First-principles data

Sr2Nb2O7 in C2/m was studied in hybrid DFT (HSE06), where its calculated smallest direct gap equals 5.772 eV. In experiments on Sr2Nb2O7 ((110) layered perovskite, Cmc21), the band gap is 4.1 eV.

RbBiIn2Cl6 in R3 was studied in hybrid DFT (HSE06), where its calculated smallest direct gap equals 3.979 eV, its hole mass (harmonic mean over directions) equals 2.677 m_e, its shear modulus (Hill average) equals 1.94 GPa, its Young's modulus (Hill average) equals 5.52 GPa, its elastic constant C11 equals 17.81 GPa and its elastic constant C12 equals 15.09 GPa.

Na2YBiTe4 in P2/m, no. 10 (-1% (100) biaxial strain) was studied in DFT (r2SCAN), where its calculated smallest direct gap equals 1.867 eV.

SrInClBr2 in P21/m, no. 11 (-2.4% (001) biaxial strain) was studied in WC, where its calculated smallest direct gap equals 2.823 eV.

Within hybrid DFT (HSE06), beryllium oxide in I4/m, no. 87 (+3% (001) biaxial strain) is found to have a calculated smallest direct gap of 7.894 eV. When unstrained BeO (wurtzite, P63mc) is measured, the band gap is 10.6 eV.

Within hybrid DFT (HSE06), Al5N2P3 in R3m (-2.4% uniaxial strain along [11-20], other dimensions held) is found to have a calculated smallest direct gap of 0.398 eV, an energy relative to the unstrained cell of 5.759 meV/atom and a uniaxial stress, positive in tension of -4.951 GPa.

Within hybrid DFT (HSE06), AgInSTe in I212121 is found to have a calculated smallest direct gap of 1.157 eV.

Within RS-DDH, Sn2HfGeN4 in Cm, no. 8 (+3% axial strain along [010] at fixed cross-section) is found to have a calculated smallest direct gap of 2.400 eV.

Within hybrid DFT (HSE06), Mg2CdZn2O5 in R-3m, no. 166 (+1.5% axial strain in the [1-100] direction) is found to have a calculated smallest direct gap of 3.121 eV.

Within DD-RSH-CAM, ZnIn2PbCl6 in R3, no. 146 is found to have a calculated smallest direct gap of 4.376 eV.

Within TASK, α-germanium selenide in Pnma, no. 62 (-0.5% axial strain in the [010] direction) is found to have a calculated smallest direct gap of 1.403 eV. When unstrained GeSe (Pnma) is measured, the smallest direct gap is 1.15 eV (single crystal, room-temperature absorption).

Within hybrid DFT (HSE06), ScInPbCl6 in P312, no. 149 (at the lattice parameters of ScInPbBr6) is found to have a calculated smallest direct gap of 4.947 eV.